{"compound": "HfMo2ReS8", "space_group": "P3m1", "system": "-4.5% uniaxial strain along [0001]", "method": "LDA", "average DOS within approximately ±0.4 eV of the Fermi level [states/eV per atom]": 0.289, "largest local spin magnetic moment μ_spin [μB]": 0.000}
{"compound": "ZrTi6N7", "space_group": "C2/m", "system": "+1.6% biaxial strain in the (001) plane, other dimensions held", "method": "PBEsol", "average DOS within approximately ±0.4 eV of the Fermi level [states/eV per atom]": 0.417, "E(ε) − E(0) [meV atom⁻¹]": 10.16, "⟨σ∥⟩ (tension positive) [GPa]": 10.22}
{"compound": "Mo6C5", "space_group": "C2/m", "system": "+1.6% biaxial strain in the (001) plane, other dimensions held", "method": "LAK", "average DOS within approximately ±0.4 eV of the Fermi level [states/eV per atom]": 0.581, "E(ε) − E(0) [meV atom⁻¹]": 7.312, "⟨σ∥⟩ (tension positive) [GPa]": 5.973}
{"compound": "MnCuSb", "space_group": "I-4m2", "method": "LDA", "average DOS within approximately ±0.4 eV of the Fermi level [states/eV per atom]": 0.453, "largest local spin magnetic moment μ_spin [μB]": 3.697, "measured": "MnCuSb (F-43m): ordered moment 3.4 μB (for Mn, 10 K, time-of-flight neutron powder diffraction refinement)"}
{"compound": "Nb5ZrCN5", "space_group": "P3m1", "method": "TPSS", "average DOS within approximately ±0.4 eV of the Fermi level [states/eV per atom]": 0.279}
{"compound": "LiNbO2", "space_group": "P-6m2", "method": "r²SCAN", "average DOS within approximately ±0.4 eV of the Fermi level [states/eV per atom]": 0.438}
{"compound": "AlTi3HfN3", "space_group": "P-6m2", "system": "+1% axial strain in the [11-20] direction", "method": "rSCAN", "average DOS within approximately ±0.4 eV of the Fermi level [states/eV per atom]": 0.279}
{"compound": "TiZr5N6", "space_group": "Pmmm", "method": "PBE", "average DOS within approximately ±0.4 eV of the Fermi level [states/eV per atom]": 0.349}
{"compound": "Co3NiSi8", "space_group": "Cmmm", "method": "LDA", "average DOS within approximately ±0.4 eV of the Fermi level [states/eV per atom]": 0.272}
{"compound": "Re2Hf", "space_group": "P63/mmc", "system": "(0001)-plane biaxial strain: +0.75%", "method": "r²SCAN", "average DOS within approximately ±0.4 eV of the Fermi level [states/eV per atom]": 0.791, "E(ε) − E(0) [meV atom⁻¹]": 2.604, "⟨σ∥⟩ (tension positive) [GPa]": 3.298}
{"compound": "FeMnP2", "space_group": "Cc", "method": "AM05", "average DOS within approximately ±0.4 eV of the Fermi level [states/eV per atom]": 0.744, "spin polarization ratio near the Fermi energy [%]": -23.84, "largest local spin magnetic moment μ_spin [μB]": 1.063}
{"compound": "TaW3S4Se4", "space_group": "P3m1", "system": "biaxially strained by +1.6% in the (0001) plane, cell otherwise fixed", "method": "GFN1-xTB (tight binding)", "average DOS within approximately ±0.4 eV of the Fermi level [states/eV per atom]": 0.278, "E(ε) − E(0) [meV atom⁻¹]": 5.806, "⟨σ∥⟩ (tension positive) [GPa]": 3.175}
{"compound": "CoFe", "space_group": "R-3m", "method": "PBE", "average DOS within approximately ±0.4 eV of the Fermi level [states/eV per atom]": 1.293, "spin polarization ratio near the Fermi energy [%]": -19.19, "largest local spin magnetic moment μ_spin [μB]": 2.308, "measured": "CoFe (ordered CsCl type, Pm-3m): ordered moment 3.05 μB (for Fe, approximate)"}
{"compound": "Hf4Co4Si7", "space_group": "I4/mmm", "system": "+2% axial strain in the [001] direction", "method": "LAK", "average DOS within approximately ±0.4 eV of the Fermi level [states/eV per atom]": 0.403}
{"compound": "RuIr2NbO8", "space_group": "Cmm2", "system": "+0.5% biaxial strain in the (001) plane", "method": "PBEsol", "average DOS within approximately ±0.4 eV of the Fermi level [states/eV per atom]": 0.437, "E(ε) − E(0) [meV atom⁻¹]": 0.473, "⟨σ∥⟩ (tension positive) [GPa]": 1.609}
{"compound": "Fe4LaP12", "space_group": "Im-3", "method": "RPBE", "remark": "doubtful", "average DOS within approximately ±0.4 eV of the Fermi level [states/eV per atom]": 0.289}